Computed values

vdW-DF3-opt1 gives dolomite CaMgC2O6 [R-3] (+1.5% uniaxial strain along [0001]) a cell volume per atom of 10.7 A^3/atom. When unstrained CaMgC2O6 (R-3) is measured, the volume is 10.65 Å³/atom (diffraction).

PBEsol predicts that Gd2Co2Si5Ge [Amm2] has a lowest Γ-point phonon frequency excluding acoustic modes (imaginary reported as negative) of 93.77 cm^-1.

LDA gives Ba2SrSnO (barium strontium tin oxide) [P4/mmm] a cell volume per atom of 28.7 A^3/atom.

HSE06 predicts that RhPt [P4/mmm] has a N(E) within ~0.2 eV of EF of 1.251 states/eV per atom and a mean Fermi speed of 4.731 10⁵ m/s.

r²SCAN+D3(BJ) predicts that Hf2ZrSeTe5 [P3m1] (under 8 GPa pressure) (remark: without LO-TO splitting) has a highest Γ-point phonon frequency of 259 cm^-1.

PBEsol predicts that Rb2MoF4Br2 [I4/mmm] has a lowest Γ-point phonon frequency excluding acoustic modes (imaginary reported as negative) of -78.28 cm^-1.

r2SCAN gives Mg3Au2Ag [P4/mmm] (on the lattice of Mg3Ir2Ag) a N(E) within ~0.2 eV of EF of 0.240 states/eV per atom, an unscreened plasma energy averaged over polarisation directions of 8.420 eV, an ab-plane unscreened plasma frequency of 8.635 eV, a c-axis Drude plasma frequency of 7.972 eV, a ρ0λ averaged over transport directions of 9.513 10⁻¹⁶ Ω m² and a product of resistivity and electron mean free path in the ab plane of 9.072 10⁻¹⁶ Ω m².

PBEsol gives ZrTaAu8 [Cmmm] a cell volume per atom of 17.4 A^3/atom.

r2SCAN gives PdPt3S4 [Fmmm] an E_form of -0.53 eV per atom.

HSE06 gives CrB-type nickel monoboride (strained +3% in shear between [010] and [100]) (remark: without LO-TO splitting) a highest Γ-point phonon frequency of 797 cm^-1.

HSE06 predicts that NiGe [Pmmn] (on the lattice of NiSi) (remark: without LO-TO splitting) has a highest Γ-point phonon frequency of 334 cm^-1.

PBEsol gives BC8 elemental silicon (remark: without LO-TO splitting) a highest Γ-point phonon frequency of 455 cm^-1. Experiment gives Si (diamond, Fd-3m) a highest zone-centre phonon of 521 cm⁻¹ (Raman scattering).

HISS predicts that Ti3NiRh2 [P4/mmm] has a N(E) within ~0.2 eV of EF of 0.599 states/eV per atom.

r²SCAN-L predicts that the Cd-Ir-Zn compound CdIrZn2 [I-4m2] has a N(E) within ~0.2 eV of EF of 0.353 states/eV per atom and a mean Fermi speed of 6.542 10⁵ m/s.

HSE06 gives the Cr-Ru compound Cr3Ru [Immm] an E_form of 0.88 eV per atom.

HSE06 predicts that CaPb2WO6 (calcium lead tungsten oxide) [C2/m] has an E_form of -1.95 eV per atom.